DFT results

formula & symmetry & case & method & remark & electron band mass [m_e] & experiment \\
\hline
zinc-blende GaP & F-43m & +2% uniaxial strain along [110] & r²SCAN & - & 0.33 & GaP (F-43m): electron mass 0.25 m_e (n-type, cyclotron mass, B along [100], pulsed-field cyclotron resonance) \\
Sr$_{2}$ScNbO$_{6}$ & Amm2 & -3% (010) biaxial strain & WC & doubtful & 0.57 & - \\
MgLu$_{2}$O$_{4}$ & I4/mmm & using the MgLa$_{2}$O$_{4}$ cell parameters & r2SCAN+rVV10 & - & 0.32 & - \\
In$_{2}$GaAlO$_{6}$ & P$\bar{6}$m2 & - & PBE+D3 & - & 0.24 & - \\
HfZr$_{2}$SnO$_{8}$ & I$\bar{4}$2m & - & GGA-PBEsol & - & 0.72 & - \\
ordered InTe$_{0.5}$Se$_{0.5}$ & - & two-dimensional structure, -1% equibiaxial in-plane strain & r²SCAN & - & 0.46 & - \\
Cd2Zn2Se2TeS & P3 & - & GGA-PBEsol & - & 0.09 & - \\
ordered Mg$_{0.75}$Zn$_{0.25}$Se & P$\bar{4}$3m & using the ZnCd$_{3}$Se$_{4}$ cell parameters & r²SCAN & - & 0.19 & - \\
Sc$_{3}$In$_{2}$Al$_{3}$N$_{8}$ & Cm & +2.25% (010) biaxial strain & GGA-PBE & doubtful & 1.49 & - \\
ordered Ge$_{2.5}$Sn$_{0.5}$N$_{4}$ & Pm & -0.5% (100) biaxial strain & GGA-PBEsol & - & 0.20 & - \\
rutile TiO2 & P42/mnm & -0.8% uniaxial strain along [001] & PBE+U & doubtful & 0.89 & unstrained TiO2 (anatase, I41/amd): electron mass 1 m_e (single crystal) \\
antifluorite Mg2Sn & Fm-3m & at 4.5 GPa & r²SCAN & - & 0.23 & Mg2Sn (Fm-3m) at ambient pressure: electron mass 1.2 m_e (density-of-states mass) \\